1. tetragonal AlNaS4Si [I-4]: hybrid DFT (HSE06) theoretical direct gap E_g^dir 5.14 eV
2. trigonal zirconium diselenide (ZrSe2) [P-3m1]: HSE06+D3 theoretical direct gap E_g^dir 1.55 eV, ρ 5.80 g/cm3, formation energy ΔE_cp relative to the most competing phases -86 meV atom⁻¹; vs expt.: smallest direct gap = 1.61 eV, density = 5.47 g/cm³